Simulation summary

PBEsol gives Al substituting for Si in SnSiO4 (Cmmm) (1 in 4) a substitution energy of 0.70 eV.

PBEsol predicts that HfNb$_2$ (P$\bar{3}$m1) has a density of states within about 0.2 eV of the Fermi level of 1.522 states/eV per atom, an elastic constant C11 of 176.4 GPa, an elastic constant C12 of 155.7 GPa, an elastic constant C13 of 126.4 GPa, an elastic constant C33 of 192.4 GPa and an elastic constant C44 of 21.08 GPa.

MACE-MPA-0 (machine-learned potential) predicts that a (110) slab of antifluorite K$_2$O (Fm$\bar{3}$m) (6.7 Å film) has a surface energy of 0.34 J/m².

PBEsol gives a (11$\bar{2}$0) slab of HgCdSTe (P3m1) (4.4 Å film) a theoretical band gap of 1.85 eV.

PBE predicts that a (11$\bar{2}$0) slab of Sn$_2$GeSeTe$_2$ (P3m1) (8.7 Å film) has a theoretical band gap of 0.72 eV.

HSE06@PBE predicts that ordered In$_{0.75}$Ga$_{0.25}$N (P6$_3$mc) has a theoretical widest gap near the Fermi level of 1.244 eV and a theoretical gap between filled and empty levels of 1.244 eV.

SevenNet-l3i5 (machine-learned potential) gives HfGeZrTiO$_8$ (P2) a formation energy of -2.83 eV per atom.

PET-OMat-S (machine-learned potential) gives neutral V$_\text{Si}$ (site 5 of 5) in ordered Sn$_{0.375}$Si$_{0.625}$ (R3m) (32-atom cell, Si-rich) a formation energy of 1.27 eV.

PBE predicts that pyrite-type RhSe$_2$ has a volume of 18.8 Å³ per atom. In the lab, it shows a volume of 17.84 Å³/atom (diffraction).

SCAN gives the (001) surface of scheelite-type LuVO4 (I41/a) (11.0 Å film) an ionization energy of 7.76 eV.

PBE+D3+SOC gives NaGa$_3$ (Fm$\bar{3}$m) a volume of 19.3 Å³ per atom.

PET-OMAD-S (machine-learned potential) predicts that neutral H$_\text{i}$ in KTiO$_3$ (Pmm2) (30-atom cell, from the pure elements) has a formation energy of -2.43 eV.

MACE-MPA-0 (machine-learned potential) predicts that a (10$\bar{1}$0) slab of LaScO$_3$ (P6$_3$/mmc) (12.9 Å film) has a surface energy of 0.67 J/m².

LDA predicts that a neutral Sb vacancy in half-Heusler NiMnSb (F-43m) (24-atom cell) has a density of states within about 0.4 eV of the Fermi level of 0.399 states/eV per atom, a spin polarisation near the Fermi level of 34.26 %, a net spin moment of the cell of 32.17 μB and a largest spin moment on one atom of 4.003 μB.

PET-MAD-S 1.6 (machine-learned potential) gives a (100) slab of Ag$_2$CuSn (Pmmn) (7.1 Å film) a surface energy of 0.80 J/m².

SevenNet-0+D3(BJ) (machine-learned potential) predicts that the (11-20) surface of La2O2Se (P-3m1) (6.1 Å film) has a surface energy of 1.00 J/m².

MACE-MPA-0 (machine-learned potential) gives a (001) slab of alpha-cristobalite-like CO$_2$ (P4$_1$2$_1$2) (5.6 Å film) a surface energy of -0.50 J/m².

r2SCAN gives LiAgS (P42/mmc) a highest zone-centre vibration of the computed cell of 368.3 cm⁻¹.

PBE predicts that Mg$_3$ScAg$_4$ (Im$\bar{3}$m) has a formation energy of -0.21 eV per atom.

PBEsol predicts that a (11$\bar{2}$0) slab of Sr$_2$PH (P3m1) (8.8 Å film) has a surface energy of 0.60 J/m².

r2SCAN predicts that GeCSi$_6$ (R3) has a density of states within about 0.4 eV of the Fermi level of 0.112 states/eV per atom.

vdW-DF-cx gives neutral V$_\text{Sn}$ in α-SnO (P4/nmm) (under +0.5% of biaxial strain in the (001) plane, 32-atom cell) a density of states within about 0.4 eV of the Fermi level of 0.129 states/eV per atom.

PBEsol gives FeTi$_2$S$_4$ (C2/m) a formation energy of -1.27 eV per atom.

r2SCAN gives neutral V$_\text{N}$ (site 4 of 4) in ordered Ge$_{1.5}$Si$_{1.5}$N$_4$ (C2) (28-atom cell, from the pure elements) (remark: doubtful) a formation energy of 4.67 eV.